Calculated properties

Within SOGGA, Ba2SrIn2As2P2 (Cm) is found to have a formation energy of -0.80 eV per atom.
Within LDA, antiperovskite Ti3InN ((001)-plane biaxial strain: -1%) is found to have a calculated band gap of 0.00 eV.
Within PBEsol, CdHg4SeS2Te2 (Cm) is found to have a formation energy of -0.22 eV per atom.
Within WC, Y6Si3Te2S (C2/m) (remark: doubtful: it includes the strain energy of another functional's geometry) is found to have a formation energy of -1.25 eV per atom.
Within HSE06, 2H-Ag (+4.5% shear, axes [0001] and [11-20]) is found to have a calculated band gap of 0.00 eV. When unstrained Ag (Fm-3m) is measured, the band gap is 0 eV (a metal, no gap).
η-Mn3N2 (I4/mmm) (-1.5% biaxial strain in the (001) plane) was studied in r2SCAN (remark: doubtful: two programs disagree under PBEsol), where its lattice constant c equals 12.12 Å and its strain normal to the (001) plane equals 0.539 %. Experimentally, unstrained Mn3N2 (tetragonal, I4/mmm) has a = 2.974, c = 12.126 Å.
Within r2SCAN, InAl2NAs2 (Cm) (at 12 gigapascals) is found to have a lowest optical phonon at the zone centre (negative if imaginary) of 56.68 cm⁻¹.
Within r2SCAN, BeCu2GeSe3S (Cm) is found to have a volume of 19.5 Å³ per atom.
Within MACE-MPA-0 (machine-learned potential), the Zr-Sc-V compound ZrScV10 (C2/m) (remark: without LO-TO splitting) is found to have a highest zone-center phonon frequency of 252 cm⁻¹.
Within SevenNet-l3i5 (machine-learned potential), Ti4N2AsSb (P-6m2) (remark: doubtful: it relaxed to a cell whose proportions differ from the given one's by over 8%) is found to have a lowest optical phonon at the zone centre (negative if imaginary) of 57.88 cm⁻¹.
Within PET-MAD-S 1.6 (machine-learned potential), the Li-Zr compound LiZr3 (Cmcm) is found to have a volume of 22.1 Å³ per atom.
hafnium tin oxide (Hf3SnO8) (P-43m) was studied in PBEsol, where its static dielectric constant equals 34.3. Experimentally, Hf3SnO8 (alloy, Pbcn) has a static permittivity of 13 (dielectric measurement).
Within rVV10, the Mg-In-Ga compound Mg2InGa (P4/mmm) is found to have a volume of 21.8 Å³ per atom.
the Ta-Ni-Cu-Al compound TaNiCuAl (F-43m) was studied in mBEEF, where its calculated band gap equals 0.00 eV.
Within PBEsol, AgTl2AsTe2 (I-4m2) is found to have an elastic constant C33 of 52.93 GPa, an elastic constant C44 of 19.42 GPa, a Poisson's ratio (Hill average) of 0.357, a longitudinal speed of sound in a polycrystal of 2.906 km/s, a transverse speed of sound in a polycrystal of 1.372 km/s and an elastic Debye temperature of 143.5 K.
Within r2SCAN, Rb3TaS2Se2 (Fmm2) is found to have a lattice constant a of 10.41 Å, a lattice constant b of 12.66 Å, a lattice constant c of 8.455 Å, a density of 3.930 g/cm³ and a mean distance to the nearest neighbour of 2.702 Å.